First-principles data

According to PET-OMat-S (machine-learned potential), HfWCrC3 in P3m1 (remark: without LO-TO splitting) has a maximum zone-center phonon frequency (no LO-TO splitting) of 647 cm^-1.
According to MACE-MPA-0 (machine-learned potential), Mg2CdZnTe4 in Pm (remark: without LO-TO splitting) has a maximum zone-center phonon frequency (no LO-TO splitting) of 241 cm^-1.
According to PET-OMat-S (machine-learned potential), IrNi3GeSi3 in Pm (remark: without LO-TO splitting) has a maximum zone-center phonon frequency (no LO-TO splitting) of 404 cm^-1.
At the PET-OMAD-S (machine-learned potential) level, ZnBa$_{2}$TeO$_{6}$ in Fm-3m (+2% biaxial strain in the (001) plane) (remark: without LO-TO splitting) shows a maximum zone-center phonon frequency (no LO-TO splitting) of 655 cm^-1.
According to PET-MAD-S 1.6+D3(BJ) (machine-learned potential), Al$_{3}$GaIn$_{2}$N$_{6}$ in Cm (remark: without LO-TO splitting) has a maximum zone-center phonon frequency (no LO-TO splitting) of 768 cm^-1.
As measured, unstrained InSb (F-43m) has a highest zone-centre phonon of 179.5 cm⁻¹ (300 K, THz-TDS and far-FTIR reflectivity). According to PET-OMat-S (machine-learned potential), wurtzite InSb in P63mc (+3.6% uniaxial strain along [11-20], other dimensions held) (remark: without LO-TO splitting) has a maximum zone-center phonon frequency (no LO-TO splitting) of 156 cm^-1.
At the PET-MAD-S 1.6 (machine-learned potential) level, HgRbCl$_{3}$ in Pm-3m (remark: without LO-TO splitting) shows a maximum zone-center phonon frequency (no LO-TO splitting) of 235 cm^-1.
When BP (F-43m) is measured, the highest zone-centre phonon is 794 cm⁻¹ (zinc blende, 300 K, Raman scattering). At the PBEsol level, zinc-blende boron monophosphide in F-43m (remark: without LO-TO splitting) shows a maximum zone-center phonon frequency (no LO-TO splitting) of 811 cm^-1.
Measurements on unstrained TiO2 (rutile, P42/mnm) find a highest zone-centre phonon of 24.78 THz (B2g mode, Raman scattering). According to PBE, rutile TiO2 in P42/mnm (+2.25% biaxial strain in the (001) plane, other dimensions held) (remark: without LO-TO splitting) has a maximum zone-center phonon frequency (no LO-TO splitting) of 720 cm^-1.
According to SevenNet-0 (machine-learned potential), RhCuAl2 in P4/mmm (remark: doubtful: it relaxed to a cell whose proportions differ from the given one's by over 8%; without LO-TO splitting) has a maximum zone-center phonon frequency (no LO-TO splitting) of 357 cm^-1.
At the r²SCAN level, rock-salt vanadium(IV) carbide (-1% biaxial strain in the (001) plane) (remark: without LO-TO splitting) shows a maximum zone-center phonon frequency (no LO-TO splitting) of 568 cm^-1.
According to PET-OMAD-S (machine-learned potential), Sb$_{3}$V$_{3}$N$_{8}$ in Pm (remark: without LO-TO splitting) has a maximum zone-center phonon frequency (no LO-TO splitting) of 938 cm^-1.
At the PBE level, InCu$_{2}$BiO$_{4}$ in P2/m (remark: without LO-TO splitting) shows a maximum zone-center phonon frequency (no LO-TO splitting) of 607 cm^-1.
Experiment gives AlSb (F-43m) a highest zone-centre phonon of 319 cm⁻¹ (infrared reststrahlen reflectivity). At the MACE-MPA-0 (machine-learned potential) level, wurtzite aluminium antimonide (remark: without LO-TO splitting) shows a maximum zone-center phonon frequency (no LO-TO splitting) of 278 cm^-1.
According to PBEsol, calcium fluoride hydride in F-43m (remark: without LO-TO splitting) has a maximum zone-center phonon frequency (no LO-TO splitting) of 899 cm^-1.
According to rev-vdW-DF2, Hf2SSe3 in P3m1 (remark: without LO-TO splitting) has a maximum zone-center phonon frequency (no LO-TO splitting) of 302 cm^-1.
At the PBE level, HgCdSSe in P3m1 (+2% biaxial strain in the (0001) plane) (remark: without LO-TO splitting) shows a maximum zone-center phonon frequency (no LO-TO splitting) of 225 cm^-1.
According to PET-OMAD-S (machine-learned potential), HgMgSe$_{2}$ in R3m (remark: without LO-TO splitting) has a maximum zone-center phonon frequency (no LO-TO splitting) of 266 cm^-1.
At the CHGNet 0.3.0 (machine-learned potential) level, ReWBa$_{2}$O$_{6}$ in Fm-3m (remark: without LO-TO splitting) shows a maximum zone-center phonon frequency (no LO-TO splitting) of 705 cm^-1.
According to SevenNet-l3i5 (machine-learned potential), CoVSi$_{4}$ in R-3m (remark: without LO-TO splitting) has a maximum zone-center phonon frequency (no LO-TO splitting) of 446 cm^-1.
At the Stillinger-Weber (force field) level, Hg$_{6}$SSe$_{2}$Te$_{3}$ in P3m1 (remark: without LO-TO splitting) shows a maximum zone-center phonon frequency (no LO-TO splitting) of 321 cm^-1.
At the PET-OMat-S (machine-learned potential) level, HfPt2CoSi4 in Pm (remark: without LO-TO splitting) shows a maximum zone-center phonon frequency (no LO-TO splitting) of 387 cm^-1.
At the PET-OMat-S (machine-learned potential) level, Al$_{6}$CuNi$_{3}$Co$_{2}$ in Cm (remark: without LO-TO splitting) shows a maximum zone-center phonon frequency (no LO-TO splitting) of 361 cm^-1.
At the PBE level, W$_{2}$Nb in I4/mmm (-0.8% biaxial strain in the (001) plane) (remark: without LO-TO splitting) shows a maximum zone-center phonon frequency (no LO-TO splitting) of 244 cm^-1.
At the PBE level, TiPtSi in F-43m (-2.4% biaxial strain in the (001) plane, other dimensions held) (remark: without LO-TO splitting) shows a maximum zone-center phonon frequency (no LO-TO splitting) of 316 cm^-1.
Measurements on unstrained BN (hexagonal, AA' stacking, P63/mmc) find a highest zone-centre phonon of 1366 cm⁻¹ (Raman spectroscopy). According to GFN1-xTB (tight binding), h-BN in P63/mmc (+3.38% shear strain between [1-100] and [11-20]) (remark: without LO-TO splitting) has a maximum zone-center phonon frequency (no LO-TO splitting) of 1275 cm^-1.
According to PBE, zinc tin trioxide in R3c (+1% biaxial strain in the (0001) plane) (remark: without LO-TO splitting) has a maximum zone-center phonon frequency (no LO-TO splitting) of 629 cm^-1.
At the SevenNet-l3i5 (machine-learned potential) level, PbTiSr$_{2}$O$_{6}$ in P4/mmm (remark: without LO-TO splitting) shows a maximum zone-center phonon frequency (no LO-TO splitting) of 731 cm^-1.
At the PBEsol level, GaTlPAs in Pmm2 (-0.75% biaxial strain in the (001) plane) (remark: without LO-TO splitting) shows a maximum zone-center phonon frequency (no LO-TO splitting) of 316 cm^-1.
At the PBE level, Pd$_{2}$BaP$_{2}$ in P4/mmm (at 1 GPa) (remark: without LO-TO splitting) shows a maximum zone-center phonon frequency (no LO-TO splitting) of 324 cm^-1.
According to PET-OMAD-S (machine-learned potential), TaAl$_{2}$SbO$_{8}$ in P2 (remark: without LO-TO splitting) has a maximum zone-center phonon frequency (no LO-TO splitting) of 823 cm^-1.
At the PET-OMAD-S (machine-learned potential) level, VNb$_{4}$TiN$_{6}$ in Pmm2 (remark: without LO-TO splitting) shows a maximum zone-center phonon frequency (no LO-TO splitting) of 613 cm^-1.